When ordered Mg0.2Zn0.8S0.4Se0.6 (No. 160) is calculated with PBEsol, the lowest zone-center optical phonon frequency (negative if imaginary) is 35.09 cm-1, the average ε∞ is 6.378, the direction-averaged n(0) is 2.526 and the double refraction (ne − no) is -0.062.
When W4GaC2As (No. 187) is calculated with optB88-vdW, the computed bandgap energy is 0.00 eV.
When ordered AlP0.5As0.25Sb0.25 (No. 38) (+1.5% biaxial strain in the (001) plane) is calculated with PBEsol on HSE06 bands + SOC, the orientation-averaged electron mobility at 300 K is 593.9 cm²/Vs, the average in-plane electron mobility at 300 K (strain plane) is 504.4 cm²/Vs, the 300 K electron mobility, perpendicular to the plane of strain is 772.9 cm²/Vs, the direction-averaged hole drift mobility at 300 K is 331.4 cm²/Vs, the average hole mobility in the strained plane at 300 K is 393.1 cm²/Vs and the μh,⊥ (⊥ to strained plane, T = 300 K) is 208.0 cm²/Vs.
We ran PBEsol on Ta3ZrW2 (No. 123) (+3% uniaxial strain along [001], other dimensions held) and found that its near-Fermi-level density of states (DOS, window half-width ≈ 0.2 eV) is 0.977 states/eV per atom, its elastic strain energy is 13.29 meV per atom and its σ_uniaxial (tensile > 0) is 7.792 GPa.
We ran PBEsol on chalcopyrite CuAlSe2 (+1.5% uniaxial strain along [110]) and found that its computed Eg^dir is 0.895 eV. As measured, unstrained CuAlSe2 (I-42d) has a band gap of 2.7 eV.
We ran r2SCAN on TiSiO4 (No. 65) (at 5 GPa) (remark: without LO-TO splitting) and found that its top zone-centre optical mode is 897 cm-1.
We ran r2SCAN on GeTiO4 (No. 9) and found that its lowest zone-center optical phonon frequency (negative if imaginary) is 20.97 cm-1, its average ε∞ is 2.655 and its direction-averaged n(0) is 1.630.
We ran SevenNet-l3i5 (machine-learned potential) on V5Al (No. 65) and found that its Voigt–Reuss–Hill shear modulus is 47.42 GPa, its polycrystalline Young's modulus (Hill) is 128.9 GPa, its ν_VRH is 0.359, its polycrystalline longitudinal sound velocity is 6.163 km/s, its aggregate shear-wave velocity VS is 2.892 km/s and its ΘD (elastic) is 404.6 K.
When Sc3Pb2 (No. 166) is calculated with PBEsol, the ΔEf is -0.27 eV per atom.
We ran r2SCAN on ordered MoGe0.25Si1.75 (No. 25) and found that its volume is 13.6 Å³/atom.
When ordered Rb0.5Cs0.5ZnAs0.75P0.25 (No. 8) is calculated with PET-MAD-S 1.6 (machine-learned potential), the ΔEf is -0.58 eV per atom.
When Mn3Sn2Al (No. 65) is calculated with HSE06 (remark: not the ground state), the total magnetic moment per atom is 2.17 μB/atom.
We ran HSE06 on Rb3CuI2 (Immm) (remark: without LO-TO splitting) and found that its top zone-centre optical mode is 74 cm-1.
When TeO2 (No. 5) (at 6 GPa) is calculated with WC, the computed Eg^dir is 2.660 eV. Experimentally, TeO2 (alpha-TeO2 (paratellurite), P41212) at ambient pressure has a smallest direct gap of 3.79 eV (powder, diffuse reflectance spectroscopy).
We ran LDA on ordered FeSi0.5Ge0.5 (No. 123) and found that its volume is 10.6 Å³/atom.
We ran PBEsol on Mo2P3 (No. 187) (remark: without LO-TO splitting) and found that its top zone-centre optical mode is 555 cm-1.